DFT results

## beryllium silver bromide (BeAg₂Br₄) (I-42m)
GFN1-xTB (tight binding) results
lowest optical phonon at the zone centre (negative if imaginary): 30.49 cm⁻¹

## HfZn$_{3}$Ga$_{3}$ (R-3m)
DFT-r2SCAN results
density: 7.824 g/cm³
mean distance to the nearest neighbour: 2.749 Å
lattice constant a: 5.498 Å
lattice constant c: 14.20 Å
mean distance from the Hf site to its 12 nearest neighbours: 2.799 Å

## CsRb$_{2}$NaF$_{4}$ (Imm2)
DFT-HSE06 results
volume: 22.3 Å³/atom

## TaNb$_{2}$Au$_{6}$Ga$_{3}$ (Cmmm)
DFT-HSE06 results
volume: 17.0 Å³/atom

## Ta10VMo (C2/m)
DFT-r2SCAN results
remark: without LO-TO splitting
highest zone-center phonon: 228 cm-1

## Ni$_{2}$CuGa (I4/mmm)
DFT-r2SCAN results
lowest optical phonon at the zone centre (negative if imaginary): 191.5 cm⁻¹

## InGa$_{3}$Sb$_{2}$As$_{2}$ (R3m)
PBEsol+D3(BJ) results
density of states within about 0.2 eV of the Fermi level: 0.035 states/eV per atom

## LaRuSi$_{3}$ (I4mm)
DFT-r2SCAN results
remark: without LO-TO splitting
highest zone-center phonon: 376 cm-1

## La6Al2CO (Fm-3m)
AM05 results
density of states within about 0.4 eV of the Fermi level: 0.610 states/eV per atom

## 2H-WSe2 (P63/mmc), +1.2% shear strain between [11-20] and [1-100]
HSE06+D3 results
calculated smallest direct gap: 2.039 eV
energy relative to the unstrained cell: 0.783 meV/atom
shear stress: 1.037 GPa
lab value: unstrained WSe2 (P63/mmc): smallest direct gap 1.62 eV (spectroscopic ellipsometry)

## Zr$_{6}$ScGa$_{2}$N$_{3}$ (C2/m)
DFT-PBEsol results
volume: 16.3 Å³/atom

## LiSrP (P-6m2), biaxially strained by +1.2% in the (11-20) plane
DFT-r2SCAN results
energy relative to the unstrained cell: 2.155 meV/atom
mean in-plane stress, positive in tension: 1.242 GPa

## Hf$_{2}$Cr$_{3}$Pt (R-3m)
DFT-PBEsol results
calculated band gap: 0.00 eV

## BaCu$_{2}$O$_{2}$ (I4$_{1}$/amd)
DFT-r2SCAN results
lattice constant a: 5.726 Å
lattice constant c: 10.05 Å
density: 5.971 g/cm³
mean distance to the nearest neighbour: 1.992 Å
mean distance from Ba to its 6 nearest neighbours: 2.785 Å
lab value: a = 5.722, c = 10.064 Å (diffraction)

## AgBiSF$_{2}$ (Cmcm)
PET-OMAD-S (machine-learned potential) results
volume: 19.4 Å³/atom

## alpha-Bi2SeO5 (Aem2)
rVV10 results
lowest optical phonon at the zone centre (negative if imaginary): 11.01 cm⁻¹

## Na$_{2}$GeSeTe (P2$_{1}$/m)
DFT-PBEsol results
volume: 28.8 Å³/atom

## Y2AsN (P4/mmm), at 5 GPa
WC results
lowest optical phonon at the zone centre (negative if imaginary): -155.3 cm⁻¹

## MgHg$_{5}$S$_{2}$Te$_{4}$ (P3m1)
vdW-DF2 results
volume: 36.2 Å³/atom

## LaScRu (P4/nmm)
HSE12 results
density of states within about 0.2 eV of the Fermi level: 0.508 states/eV per atom

## TiSi$_{4}$C$_{5}$ (I-4m2)
PET-MAD-S 1.6+D3(BJ) (machine-learned potential) results
lowest optical phonon at the zone centre (negative if imaginary): 168.4 cm⁻¹
mean lattice thermal conductivity at 300 K: 174.8 W/(m K)
lattice thermal conductivity across the c axis at 300 K: 217.3 W/(m K)
mean lattice thermal conductivity at 300 K with a single isotope of each element: 200.7 W/(m K)

## infinite-layer CaCuO$_{2}$, [100] axis strained uniaxially by +2%
DFT-HSE06 results
volume: 11.8 Å³/atom

## niobium monoarsenide (I4$_{1}$md)
PET-OMat-S (machine-learned potential) results
volume: 17.9 Å³/atom
lab value: volume 17.39 Å³/atom (diffraction)

## wurtzite AlAs (P63mc)
SG4 results
calculated smallest direct gap: 1.685 eV
lab value: AlAs (F-43m): smallest direct gap 3.13 eV